DFT results

Task: estimate the DFT-r2SCAN result for Pd6Ga2P (space group P-62m).
Answer: atomic volume 14.6 Å^3/atom

Q: What does DFT-r2SCAN give for Pd3Cu2Au4 (space group C2/m)?
A: The atomic volume is 15.4 Å^3/atom.

Task: estimate the DFT-r2SCAN result for Sr2PtCu (space group Amm2).
Answer: atomic volume 27.1 Å^3/atom

Q: What does r2SCAN+rVV10 give for C4H4N2O3 (space group P2_1/c)?
A: The atomic volume is 9.8 Å^3/atom.
Measurements on it find a volume of 10.14 Å³/atom (150 K, diffraction).

Q: What does DFT-r2SCAN give for HfAuAl (space group P-6m2)?
A: The atomic volume is 18.0 Å^3/atom.

Q: What does r2SCAN+rVV10 give for BaP15 (space group P-1)?
A: The atomic volume is 22.1 Å^3/atom.

Q: What does DFT-r2SCAN give for NaIrIn3 (space group Cmmm)?
A: The atomic volume is 22.5 Å^3/atom.

Task: estimate the r2SCAN+rVV10 result for C8H2Cu2N12O (space group C2/c).
Answer: atomic volume 12.6 Å^3/atom

Task: estimate the DFT-r2SCAN result for VPd14Pt (space group P4/mmm).
Answer: atomic volume 14.9 Å^3/atom

Task: estimate the DFT-r2SCAN result for Ti2VMn5B2 (space group P4/mbm).
Answer: atomic volume 11.4 Å^3/atom

Task: estimate the r2SCAN+U result for RbIn2PuI6 (space group R3).
Answer: atomic volume 49.3 Å^3/atom

Q: What does DFT-r2SCAN give for PtAuGa2 (space group Pmc21)?
A: The atomic volume is 16.7 Å^3/atom.

Task: estimate the DFT-r2SCAN result for V4AuSiC2 (space group P-6m2).
Answer: atomic volume 11.8 Å^3/atom

Task: estimate the DFT-r2SCAN result for Pt5AuP (space group P4/mmm).
Answer: atomic volume 15.6 Å^3/atom

Q: What does r2SCAN+rVV10 give for C19H16BrOP (space group P2_1)?
A: The atomic volume is 10.7 Å^3/atom.

Q: What does DFT-r2SCAN give for NaLi3Rh2O6 (space group C2/m)?
A: The atomic volume is 9.5 Å^3/atom.

Task: estimate the r2SCAN+U+rVV10 result for RbCu2MnCl8 (space group P-1).
Answer: atomic volume 24.5 Å^3/atom

Q: What does DFT-r2SCAN give for La2Ru (space group Pnma)?
A: The atomic volume is 27.9 Å^3/atom.

Task: estimate the r2SCAN+U result for Am2Ti3O8 (space group C2/m).
Answer: atomic volume 13.1 Å^3/atom

Task: estimate the DFT-r2SCAN result for NASICON NTP.
Answer: atomic volume 12.7 Å^3/atom

Task: estimate the DFT-r2SCAN result for ZnSiTeO6 (space group P-31c).
Answer: atomic volume 10.2 Å^3/atom

Q: What does DFT-r2SCAN give for RhCu2Sn4 (space group R-3m)?
A: The atomic volume is 20.1 Å^3/atom.

Q: What does DFT-r2SCAN give for CaHfTi2O7 (space group P-1)?
A: The atomic volume is 11.4 Å^3/atom.

Q: What does r2SCAN+rVV10 give for Ba2BiAs (space group Cmcm)?
A: The atomic volume is 37.2 Å^3/atom.